First-principles data

With PBE0-1/3, we obtain for a Mn atom occupying a Mg lattice site in chalcopyrite magnesium silicon arsenide (1 in 10) a calculated largest gap near E<sub>F</sub> of 2.798 eV, a calculated energy gap between occupied and unoccupied states of 2.798 eV, a M<sub>tot</sub> per cell of 5 μ_B and a highest spin moment of any atom of 4.488 μ_B. Measurements on undoped MgSiAs2 (I-42d) find an optical gap of 1.83 eV (at an unstated temperature).
Calculations on LaCO (C2/m) with DD-RSH-CAM yield a calculated largest gap near E<sub>F</sub> of 5.587 eV and a calculated energy gap between occupied and unoccupied states of 5.587 eV.
Calculations on GeSi2N4 (P21/m) with DD-PBE0 yield a calculated largest gap near E<sub>F</sub> of 5.788 eV and a calculated energy gap between occupied and unoccupied states of 5.788 eV.
Calculations on a Sb atom occupying a Bi lattice site in bismuth tantalate (Pnc2) (1 in 4) with DFT-HSE06 yield a calculated largest gap near E<sub>F</sub> of 4.017 eV and a calculated energy gap between occupied and unoccupied states of 4.017 eV. Measurements on undoped BiTaO4 (phase not stated) find a band gap of 2.7 eV.